formula	space group	system	experiment	method	remark	result
rock-salt NaF	Fm3̄m	under biaxial strain of +3% in the (111) plane, other dimensions fixed	unstrained NaF (Fm-3m): band gap = 11.5 eV (approximate)	DFT (PBEsol)	-	computed smallest direct gap 5.890 eV
tetragonal As1 Cu1 In1 O4	I4̄	fixed AgCuAsO₄ cell	-	PBEsol+U	-	density of states within about 0.2 eV of the Fermi level 0.239 states/eV per atom
CaMgPH	R-3m	-1% biaxial strain in the (11-20) plane	-	DFT (PBEsol)	-	lowest optical phonon at the zone centre (negative if imaginary) 128.1 cm⁻¹
trigonal As2 Ba2 Sr1	P3̄m1	under biaxial strain of +1.5% in the (0001) plane, other dimensions fixed	-	HSE06 hybrid DFT	without LO-TO splitting	top optical phonon 134 cm-1
hexagonal Al2 Hf1	P6/mmm	-	-	HISS	-	volume 17.4 Å³/atom
trigonal Mg2 S1 Se1	P3m1	-	-	DFT-LDA	-	volume 23.5 Å³/atom
triclinic Al2 Ga5 In1 O12	P1	-	-	HSE06 hybrid DFT	-	energy of formation -2.15 eV/atom
AcCuSeO6	P312	-	-	mBEEF	-	computed band gap 1.01 eV
cubic Cd1 Mn3 N1	Pm3̄m	-	-	PET-OMat-S (machine-learned potential)	not the ground state; without LO-TO splitting	top optical phonon 506 cm-1
geikielite (MgTiO₃)	R3̄	uniaxial strain ε = -2.4% along [11̄00]	unstrained MgTiO3 (geikielite (hexagonal), R-3): refractive index = 2.19 (mean index)	N12	-	mean electronic relative permittivity 4.672; long-wavelength refractive index (mean over directions) 2.162
monoclinic In2 N6 Sc3 Y1	P2/m	-	-	r2SCAN+SOC	-	mean electron mass 0.32 m_e
Sc3CuGa5	P-62m	-	-	DFT (PBEsol)	-	lowest optical phonon at the zone centre (negative if imaginary) 103.4 cm⁻¹; resistivity from phonons at 300 K (in the basal plane) 39.44 μΩ cm; resistivity from phonons at 300 K (along c) 47.57 μΩ cm; electron-phonon coupling constant λ 0.456; electrons' mean free path at 300 K 4.677 nm
Li3PSe4	I-42m	-	-	r2SCAN meta-GGA	-	lattice constant a 5.927 Å; lattice constant c 10.49 Å; density 3.315 g/cm³; mean distance to the nearest neighbour 2.349 Å
thortveitite-type In2Ge2O7	C2/m	+1.5% biaxial strain in the (001) plane, other dimensions held	-	DFT (PBEsol)	without LO-TO splitting	top optical phonon 956 cm-1
rhombohedral Ag1 Ba2 Cl1 O2	R3̄m	-	-	r2SCAN meta-GGA	doubtful: it includes the strain energy of another functional's geometry	energy of formation -2.28 eV/atom
trigonal C1 Ta1 Zr1	P3m1	fixed HfZrC cell	-	HSE06 hybrid DFT	-	density of states within about 0.2 eV of the Fermi level 0.868 states/eV per atom; mean Fermi velocity 2.842 10⁵ m/s
orthorhombic Ag2 S4 Si1 Zn1	Pmn2₁	-2% (001) biaxial strain	-	DFT (PBEsol)	-	volume 19.7 Å³/atom
rhombohedral Ba1 Cu2 Ni1	R3̄m	-	-	DFT (PBEsol)	-	volume 19.9 Å³/atom
tetragonal Al1 B4 N5	I4̄	-	-	GFN1-xTB (tight binding)	-	mean electron mass 1.96 m_e
YSc2InN4	Pmm2	+1% biaxial strain in the (010) plane	-	r2SCAN meta-GGA	-	longest distance from Sc to its first shell of neighbours 2.315 Å; strain normal to the (010) plane -0.674 %
hexagonal Hf4 In1 N2 Pt1	P6̄m2	-	-	PET-OMat-S (machine-learned potential)	-	bulk modulus 160 GPa
hexagonal Au1 Co1 P2 Sr2	P6̄m2	-	-	PET-OMat-S (machine-learned potential)	-	volume 22.1 Å³/atom
tetragonal Cu2 Ge1 Si1 Y1	I4mm	-	-	DFT (PBEsol)	-	volume 15.8 Å³/atom
monoclinic C2 Na1 Se2	C2/m	-	-	DFT (PBEsol)	-	volume 24.4 Å³/atom
half-Heusler LiMgN	-	-	LiMgN (alloy, Fm-3m): band gap = 3.3 eV	GW (G0W0@PBE)	-	computed band gap 3.59 eV
rhombohedral Al1 Ga1 O3	R3c	-	Al1 Ga1 O3 (alloy, R-3c): band gap = 6.45 eV (film, XPS energy-loss onset)	CAM-B3LYP+SOC	-	computed smallest direct gap 9.232 eV
tetragonal Al2 Ba1 Ir1 Rh1	I4̄m2	fixed BaRhIrSn₂ cell	-	HSE06 hybrid DFT	-	computed band gap 0.00 eV
monoclinic Cd5 S4 Se2 Zn1	Cm	-	-	DFT (PBEsol)	-	energy of formation -0.63 eV/atom
rhombohedral Al1 Ga3 O8 Zn2	R3̄m	-	-	r2SCAN meta-GGA	-	lowest optical phonon at the zone centre (negative if imaginary) 134.0 cm⁻¹; mean electronic relative permittivity 3.682; long-wavelength refractive index (mean over directions) 1.919; birefringence (extraordinary less ordinary index) -0.021
rhombohedral Ag5 W1	R32	-	-	DFT-LDA	-	energy of formation 0.55 eV/atom
Rh4Sn3Pb5	P-43m	-	-	HSE06 hybrid DFT	-	computed band gap 0.00 eV
NiAs-type MgSe	P63/mmc	-0.75% biaxial strain in the (0001) plane	-	AM05	-	volume 20.6 Å³/atom